1. tetragonal PbIF in P4/nmm: HSE06+D3 calculated lowest direct bandgap 2.48 eV, ρ_calc 7.73 g/cm³
2. RbHf2AsS3 in Cm, gap: HSE06, wavelength: 589, thickness: 500: an independent-particle absorption spectrum (r2SCAN+rVV10, shifted to HSE06's gap) calculated energy of the absorption threshold above the fundamental gap 0.02 eV, polarization anisotropy of the absorption onset 1.25 eV, α(589 nm) 22.98 per μm, theoretical maximum solar cell efficiency for a film 500 nm thick 20.8 %
3. trigonal Ag3O in P-31m: r2SCAN, from the optical spectrum Drude plasma energy ħω_p 1.76 eV
4. trigonal Sc2SiH2 in P-3m1: r2SCAN meta-GGA calculated energy gap 0.00 eV
5. BaAg2SnTe4 in I222: r2SCAN+rVV10 V/N 33.5 Å3/atom
6. rhombohedral K3B6O10Br in R3m: r2SCAN meta-GGA V/N 13.1 Å3/atom [lab value: volume 13.12 Å³/atom (296 K, diffraction)]
7. rhombohedral Bi2GeTe4 in R-3m: r2SCAN meta-GGA high-frequency dielectric constant 29.46
8. tetragonal SrTiN2 in P4/nmm: r2SCAN meta-GGA ρ_calc 4.68 g/cm³, cohesive energy of the solid 5.62 eV per atom